When PbS₃Se₂Zn₄ (space group I4mm) is calculated with PET-OMAD-S (machine-learned potential), the single-crystal elastic constant C11 is 131.8 GPa, the single-crystal elastic constant C12 is 30.79 GPa, the single-crystal elastic constant C13 is 46.81 GPa, the single-crystal elastic constant C33 is 51.06 GPa and the single-crystal elastic constant C44 is -71.66 GPa.
When CO₂ (carbon dioxide) (space group P4₂/mnm) is calculated with HISS, the theoretical band gap Eg is 9.32 eV.
We ran MACE-MPA-0 (machine-learned potential) on In4PAs2Sb (space group P-4m2) and found that its atomic volume is 30.4 A^3/atom.
When MnC₁₈N₅H₁₆O₄ (space group P1̄) (+3% uniaxial strain parallel to [001]) is calculated with rVV10, the net magnetization is 0.09 μ_B/atom.
When beta-cristobalite silica (space group Fd3̄m) is calculated with DFT (r2SCAN), the theoretical band gap Eg is 6.04 eV. As measured, SiO2 (phase not stated) has a band gap of 9.0 eV (300 K).
When Ca₂GaIr₄Si₃ (space group P4̄m2) is calculated with AM05, the atomic volume is 16.7 A^3/atom.
When AlCl₆Ir (space group C2/m) is calculated with rev-vdW-DF2 (remark: doubtful), the conduction-band effective mass is 4.16 m0.
We ran DFT (PBEsol) on CGaHfMn (space group P6̄m2) and found that its ρ is 9.916 g/cm3, its average nearest-neighbor distance ⟨dNN⟩ is 2.232 Å, its length of lattice vector a is 3.090 Å and its mean distance d_avg of the 3 nearest atoms from the Hf site is 2.228 Å.
When Al₄V₂Y (space group I4/mmm) (in the unit cell of YTi₂Al₄) is calculated with DFT (PBEsol), the average DOS within approximately ±0.2 eV of the Fermi level is 0.646 states/eV per atom.
We ran DFT (PBEsol) on AsRuTi (space group P6̄2m) and found that its enthalpy of formation is -0.74 eV per atom.
We ran DFT (r2SCAN) on Fe₁₇La₂ (space group R3̄m) and found that its average DOS within approximately ±0.4 eV of the Fermi level is 0.682 states/eV per atom, its spin polarization P close to the Fermi level is -56.09 % and its maximum atom-resolved spin moment is 2.724 μ_B.
We ran MACE-MPA-0 (machine-learned potential) on picotpaulite (Fe₂S₃Tl) (remark: doubtful: it relaxed to a cell whose proportions differ from the given one's by over 8%) and found that its atomic volume is 21.5 A^3/atom. Measurements on Fe2S3Tl (Cmcm) find a volume of 22.03 Å³/atom (diffraction).
We ran DFT (r2SCAN) on CsCuBr3 (space group I4/mmm) (+2.4% uniaxial strain along [001], other dimensions held) and found that its E(ε) − E(0) is 1.263 meV atom⁻¹ and its uniaxial stress (tension positive) is 0.587 GPa.
We ran optPBE-vdW on AgInPdPt (space group Pmmm) and found that its average DOS within approximately ±0.2 eV of the Fermi level is 0.217 states/eV per atom.
We ran HISS on Be₂Cd₃STe₄ (space group Cm) and found that its theoretical lowest direct bandgap is 2.338 eV.
We ran DFT (PBEsol) on FeS₂ (iron disulfide) (space group Pnnm) (in the unit cell of FeSe₂) and found that its wavenumber of the lowest-lying optical phonon at the Brillouin zone centre (negative if imaginary) is 160.7 1/cm.
We ran TASK on Ag₂HgS₂SnTe₂ (space group Fmm2) (remark: doubtful: the gap is so narrow that the bands may be inverted) and found that its harmonic mean of the directional hole effective masses is 0.196 m0.
We ran r2SCANh on YScO₃ (yttrium scandate) (space group Pmn2₁) and found that its theoretical band gap Eg is 3.54 eV. As measured, YScO3 (amorphous) has a band gap of 6.0 eV (film).
When Cs₄NiPtSe₄ (space group Cm) is calculated with HSEsol, the theoretical lowest direct bandgap is 2.322 eV.
We ran hybrid DFT (HSE06) on Na₂CN₂ (disodium cyanamide) (space group C2/m) (ε_biax = +2% in the (001) plane, all other strains zero) (remark: doubtful) and found that its harmonic mean of the directional hole effective masses is 2.056 m0.
We ran DFT (PBEsol) on MoNi7 (space group Fm-3m) (remark: doubtful) and found that its net magnetization is 0.16 μ_B/atom.
We ran DFT (PBEsol) on La3LuTe2SeS (space group Pm) and found that its average DOS within approximately ±0.2 eV of the Fermi level is 0.405 states/eV per atom.
We ran r2SCAN-L on Te (tellurium) (space group Pm3̄m) (at a pressure of 1.5 GPa) and found that its atomic volume is 31.7 A^3/atom. When Te (P3121) at ambient pressure is measured, the volume is 33.94 Å³/atom (diffraction).
When KCN (potassium cyanide) (space group R3m) (at a pressure of 10 GPa) is calculated with hybrid DFT (HSE06), the theoretical band gap Eg is 6.08 eV.